First-principles data

Formula	Symmetry	System	Method	Remark	Magnetic moment [Bohr magnetons per atom]	expt.
GdMoO4Cl	C2/m	-	PBE+U	-	1.00	-
Ag1 Fe5 Ni4 Pt2	Pmm2, no. 25	+1.5% shear strain between [010] and [001]	vdW-DF2	-	1.39	-
V5BGe3	P63/mcm	-	DFT-PBE	-	0.00	-
Co1 Fe3	Cmmm, no. 65	+1.6% uniaxial strain along [100], other dimensions held	DFT-PBEsol	-	2.26	unstrained Fe0.75Co0.25 (alloy, Im-3m): saturation moment per atom = 2.45 μB (magnetization)
NiPd	P4/nmm	-	DFT-r2SCAN	-	0.51	-
Ni3 O12 Pb1 Sn4	Im-3, no. 204	-	DFT-r2SCAN	-	0.30	-
MnCoF4	Cmm2	+0.8% uniaxial strain along [010]	DFT-PBE	-	0.00	-
cubic CuCr<sub>2</sub>O<sub>4</sub>	-	-	PBE+U	-	0.71	CuCr2O4 (tetragonally distorted normal spinel, I41/amd): saturation moment per atom = 0.071 μB (approximate value)
spinel CoRh<sub>2</sub>O<sub>4</sub>	-	-2% biaxial strain in the (001) plane	DFT-PBEsol	-	0.00	-
NaCrP2S7	C2	-	LAK	-	0.27	-
Cu2In2O5	P63/mmc	-	DFT-PBE	-	0.22	-
La4 Ni1 O1 S6	P6<sub>3</sub>mc, no. 186	-	DFT-PBE	-	0.17	-
C2 In2 Mn3 Re3	P4mm, no. 99	-	DFT-r2SCAN	not the ground state	1.00	-
Ni5 Sc1	P6/mmm, no. 191	-2.4% uniaxial strain along [0001], other dimensions held	RPBE	-	0.27	-
Fe1 Mn1 Ni6	P4/mmm, no. 123	-	PW91	-	1.25	-
VPtSe2Te2	P2/m	on the lattice of WPtSe2Te2	rev-vdW-DF2	-	0.26	-